First-principles data

Measurements on C30H18 (C2/c) at ambient pressure find a volume of 10.65 Å³/atom (296 K, diffraction). C30H18 (space group C2/c) (at 8 GPa) was studied in rVV10, where its V/N equals 7.9 Å³/atom.

Within HSE06 hybrid DFT, In<sub>2</sub>Al<sub>3</sub>AsP<sub>4</sub> (space group R3m) is found to have a computed band gap of 1.50 eV.

monoclinic La2NTeF (space group #12) (on the lattice of La2NSeF) was studied in DFT (PBEsol) (remark: doubtful), where its direction-averaged hole mass m<sub>h</sub> (harmonic mean) equals 0.673 m₀.

Within r2SCAN meta-GGA, Pb<sub>2</sub>Cd<sub>6</sub>S<sub>7</sub>Se (space group P3m1) is found to have a V/N of 28.1 Å³/atom.

When CdS (P63mc) is measured, the hole mass is 0.8 m_e (300 K), the shear modulus is 15 GPa, the Poisson's ratio is 0.38 and the longitudinal speed of sound is 4.5 km/s (single crystal, 300 K, piezoelectrically active mode). When CdS (hexagonal, P63mc) is measured, the Young's modulus is 42 GPa (293 K, polycrystal average from single-crystal data). When CdS (wurtzite, P63mc) is measured, the transverse speed of sound is 1.84 km/s. zinc-blende CdS (space group F-43m) was studied in DFT (PBEsol), where its direction-averaged hole mass m<sub>h</sub> (harmonic mean) equals 0.270 m₀, its G<sub>H</sub> equals 17.69 GPa, its polycrystalline Young's modulus (Hill) equals 48.41 GPa, its Poisson's ratio ν<sub>H</sub> in the Hill approximation equals 0.368, its longitudinal sound speed in the polycrystalline material equals 4.195 km/s and its aggregate shear-wave velocity V<sub>S</sub> equals 1.915 km/s.

Within DFT (PBEsol), TiAu<sub>4</sub>Zn<sub>3</sub> (space group I4/mmm) is found to have a calculated density of 13.62 g/cc, a mean nearest-neighbor separation of 2.683 Å, an a of 6.426 Å and a cell parameter along the c axis of 12.18 Å.

C<sub>6</sub>FI<sub>2</sub>N<sub>3</sub>O<sub>6</sub> (space group C2) (at a pressure of 2 GPa) was studied in r²SCAN+D4, where its V/N equals 14.2 Å³/atom.

tin monoxide (SnO) (space group Cmce) (at a pressure of 4 GPa) was studied in mBEEF, where its direction-averaged hole mass m<sub>h</sub> (harmonic mean) equals 0.772 m₀.

Within rVV10, C<sub>2</sub>H<sub>6</sub>Zn (space group P2<sub>1</sub>/c) (at a pressure of 2 GPa) (remark: without LO-TO splitting) is found to have a highest Γ-point phonon frequency of 3054 cm^-1.

Fe<sub>2</sub>RhCo<sub>2</sub>NiGa<sub>2</sub> (space group P-4m2) was studied in DFT (PBEsol), where its elastic tensor component C<sub>13</sub> equals 196.7 GPa, its elastic tensor component C<sub>33</sub> equals 215.8 GPa, its elastic tensor component C<sub>44</sub> equals 127.8 GPa, its maximum spin magnetic moment on a single atom equals 2.884 μ_B, its Poisson's ratio ν<sub>H</sub> in the Hill approximation equals 0.384 and its longitudinal sound speed in the polycrystalline material equals 5.366 km/s.

RuNi<sub>2</sub>Al<sub>3</sub> (space group P-3m1) ((11-20) biaxial strain, ε = -0.75%) was studied in DFT (PBEsol), where its D(E) averaged from about 0.2 eV below to about 0.2 eV above E<sub>F</sub> equals 0.503 states/eV per atom, its energy relative to the unstrained structure equals 1.493 meV per atom and its direction-averaged in-plane stress σ<sub>ip</sub> (positive for tension) equals -2.704 GPa.

Pt<sub>3</sub>AuBi<sub>8</sub> (space group R-3) (lattice fixed to that of Pt<sub>3</sub>AuSb<sub>8</sub>) was studied in DFT (PBEsol), where its computed band gap equals 0.00 eV.

C<sub>7</sub>H<sub>5</sub>As (space group Pc) was studied in r²SCAN+D3(BJ), where its conduction-band effective mass equals 1.91 m₀.

monoclinic ordered Rb0.5Li1.5S (space group C2/m, No. 12) (+2.25% biaxial strain in the (100) plane) was studied in DFT-LDA, where its V/N equals 19.7 Å³/atom.

TaVMo (space group Imma) (shear strain of +3.6% between the [010] and [001] directions) was studied in MACE-MPA-0 (machine-learned potential), where its energy relative to the unstrained structure equals 5.745 meV per atom and its shear stress equals 3.198 GPa.

MnCu<sub>3</sub>Fe<sub>6</sub>Al<sub>6</sub> (space group C2) ((010) biaxial strain, ε = +0.5%) was studied in DFT (PBEsol), where its computed band gap equals 0.00 eV.

As measured, unstrained ZnTe (P63mc) has a volume of 27.59 Å³/atom (diffraction). Within HSE06 hybrid DFT, wurtzite zinc telluride ((11-20) biaxial strain, ε = -1.5%) is found to have a V/N of 28.5 Å³/atom.

carbon diselenide (CSe<sub>2</sub>) (space group P4<sub>2</sub>/mnm) was studied in vdW-DF-cx (remark: doubtful), where its conduction-band effective mass equals 1.00 m₀.

Within DFT (PBEsol), Rh<sub>8</sub>Cu (space group I4/mmm) (at a pressure of 12 GPa) is found to have a V/N of 12.9 Å³/atom.

Within r2SCAN meta-GGA, HfSnO4 (space group Pmn21) (+3% uniaxial strain along [001]) is found to have a V/N of 12.4 Å³/atom.

Within MGGAC, YUO<sub>4</sub> (space group P4/mmm) ((001) biaxial strain, ε = +0.8%) (remark: doubtful) is found to have a D(E) averaged from about 0.2 eV below to about 0.2 eV above E<sub>F</sub> of 0.147 states/eV per atom and a spin polarization P close to the Fermi level of 100 %.

RuAsSe (space group P2<sub>1</sub>) ((001) biaxial strain, ε = +2%) was studied in HSE06 hybrid DFT, where its computed band gap equals 1.76 eV.

RhCo<sub>2</sub>Fe<sub>9</sub> (space group P4/mmm) was studied in v2-sregTM, where its D(E) averaged from about 0.4 eV below to about 0.4 eV above E<sub>F</sub> equals 1.618 states/eV per atom.

CrFe<sub>2</sub>Ni<sub>9</sub> (space group P4/mmm) was studied in SevenNet-l3i5 (machine-learned potential), where its V/N equals 11.1 Å³/atom.